VScBr₆ [P-31m, no. 162], point defect Ti_Sc, 1 out of 6 by rVV10 (remark: doubtful) -> DOS within ~0.4 eV of E_F 0.438 states/eV per atom, spin polarisation in the vicinity of the Fermi level 92.79 %
In2Ga2AlP5 [Cm], (010) surface, 4.0 Å film by DFT-PBEsol -> specific surface energy 0.65 J/m²
AuCa₃ [Pnma, no. 62] by DFT-r2SCAN -> atomic volume 33.1 Å3/atom [expt.: volume 33.03 Å³/atom (diffraction)]
wurtzite AlN [P63mc], (10-10) surface, 16.2 Å film by DFT-r2SCAN -> ionization energy 5.86 eV [expt.: AlN (P63mc): ionisation energy 9.5 eV (air-exposed epitaxial film, unchanged after sputter and anneal, synchrotron ARUPS)]
ZrNCl, point defect Br_Cl in a sheet, 1 out of 8 by DFT-PBEsol (remark: doubtful) -> ionization energy 6.55 eV
Hf₄SiGe₃O₁₆ [P-43m, no. 215] by DFT-PBE (remark: doubtful) -> harmonic average of the effective mass of holes over crystal directions 2.829 m0
ZrHfSiGeO₈ [I-4m2, no. 119] by DFT-HSE06 -> calculated band gap 6.44 eV
Al₂GaAs₃, (100)-oriented film, ~10 Å thick ({110} of the parent cubic lattice), outermost As replaced by P by DFT-PBE -> EA 4.46 eV
Ga₂PSb [R3m, no. 160], point defect Ge_Ga (next to 1 P and 3 Sb), 1 out of 16 by DFT-PBE -> calculated ε(lowest unoccupied) − ε(highest occupied) 0.000 eV
matlockite (PbFCl) by HSE06@PBE -> calculated lowest direct bandgap 4.508 eV [expt.: band gap 5.2 eV (single crystal, reflection spectroscopy)]
HfPtS2Se2 [Pm], sheet, 2 layers by r2SCAN+D3(BJ) -> effective mass of electrons 0.44 m0
In₄Sb₃As [P-43m, no. 215], point defect Si_As, 1 out of 4 by LAK -> calculated ε(lowest unoccupied) − ε(highest occupied) 0.000 eV
C [Fd-3m, no. 227], (1 1 0)-oriented surface, hydrogen-terminated film, 16.4 Å thick by PBE0@PBE -> ionization energy 3.87 eV
Si₃CGe₂ [P3m1, no. 156], point defect P_Ge (site 1 of 2), 1 out of 8 by DFT-PBEsol -> DOS within ~0.4 eV of E_F 0.153 states/eV per atom
Fe₂AlCo₃ [P-3m1, no. 164] by PET-OMat-S (machine-learned potential) -> bulk modulus K 186 GPa
AgCa [Cmcm, no. 63], (0 1 0)-oriented surface, film 11.4 angstroms in thickness by PET-MAD-S 1.6 (machine-learned potential) -> specific surface energy 0.55 J/m²